## CaBi (P4/mmm, #123), neutral C interstitial, 32-atom simulation cell
r²SCAN results
maximum change in position of a host atom: 0.149 Å

## SrPtGa3 (I4mm, #107), Au-for-Pt substitution, 1 of 5 replaced
HISS results
D(E) averaged from about 0.4 eV below to about 0.4 eV above EF: 0.340 states/eV per atom

## NiBi4(100) slab (P4/nbm, #125), 6.5 Å thin film
LDA results
remark: doubtful: it includes the strain energy of another functional's geometry
surface energy γ: 0.54 J m⁻²

## Zr3RhCo2Ga3 (P-62m, #189)
HSE06 results
D(E) averaged from about 0.2 eV below to about 0.2 eV above EF: 0.422 states/eV per atom

## Cs3H2F (Immm), (001) surface, 6.5 Å film
SCAN+rVV10 results
remark: doubtful: it includes the strain energy of another functional's geometry
surface energy γ: 0.29 J m⁻²

## magnesium telluride (Pmmn, #59)
LAK results
remark: doubtful: it includes the strain energy of another functional's geometry
formation energy per atom: -0.89 eV/atom
measured: MgTe (P63mc): formation enthalpy = -208 kJ/mol, or -1.08 eV/atom (powder, tabulated experimental enthalpy)

## HfTiSe3Te (P3m1, #156), Bi-for-Te substitution, 1 of 4 replaced
rev-vdW-DF2 results
remark: doubtful: it includes the strain energy of another functional's geometry
ΔE_sub: 1.29 eV

## tolovkite (IrSbS), (001) facet, 9.0 Å thin film
r²SCAN results
surface energy γ: 1.24 J m⁻²

## Na4InBr5 (I4/m), (100) surface, 19.2 Å film
HSE06 results
surface energy γ: 0.14 J m⁻²

## LaInOSe2 (Aem2, #39)
rev-vdW-DF2 results
calculated largest energy gap near the Fermi level: 0.994 eV
calculated energy of the lowest unoccupied state relative to the highest occupied state: 0.994 eV

## MgNbRuAl (F-43m), (110) surface, 17.7 Å film
HISS results
E_vac − EF: 4.26 eV

## RbKCdO2(110) slab (I4mm, #107), 11.3 Å thin film
SevenNet-l3i5 (machine-learned potential) results
surface energy γ: 0.13 J m⁻²

## InGa4Al (C2/m), (010) surface, 9.6 Å film
HSE06 results
remark: doubtful: it includes the strain energy of another functional's geometry
surface energy γ: 0.42 J m⁻²

## Pd4Au5, (100) film, about 8 Å thick ({110} on the underlying cubic axes), with Ag for the outermost Au
HSE06 results
E_vac − EF: 4.66 eV

## V3Mo2Rh(101) slab (P4/mmm, #123), 11.5 Å thin film
r²SCAN results
surface energy γ: 2.94 J m⁻²

## Mn2Co21B6 (Fm-3m, #225), Al-for-B substitution, 1 of 6 replaced
r2SCAN+rVV10 results
D(E) averaged from about 0.4 eV below to about 0.4 eV above EF: 0.893 states/eV per atom
spin polarization near the Fermi level: -54.23 %
total spin magnetic moment of the cell: 37.46 μB
maximum local spin moment: 3.555 μB

## Sr3In2As4 (C2/m)
PBEsol results
volume per atom: 29.4 Å³/atom

## Zr7Te (Fm-3m, #225), neutral Te on the Zr site (next to 12 Zr), 32-atom simulation cell
r²SCAN results
D(E) averaged from about 0.4 eV below to about 0.4 eV above EF: 1.033 states/eV per atom

## Zr8Ga4BC3 (R-3m, #166)
HSE06 results
remark: doubtful: it includes the strain energy of another functional's geometry
Zr2GaC–Zr2GaB mixing energy (R-3m endmembers as reference): -3.396 meV/atom

## In2ZrI6 (R-3, #148), 2D sheet, 2L
rVV10 results
IP: 5.74 eV

## Cr2Pd4AgAu (I4/mmm, #139)
r²SCAN results
formation energy per atom: -0.13 eV/atom

## TiTa6Nb2 (P-3m1), Mo substituting for Nb, 1 in 8
HISS results
D(E) averaged from about 0.4 eV below to about 0.4 eV above EF: 0.968 states/eV per atom

## MoNiCu (P-6m2), (11-20) surface, 4.1 Å film
EAM (force field) results
surface energy γ: 1.59 J m⁻²

## Ta2Pt (I4/mmm), (001) surface, 12.7 Å film
vdW-DF-C09 results
E_vac − EF: 4.64 eV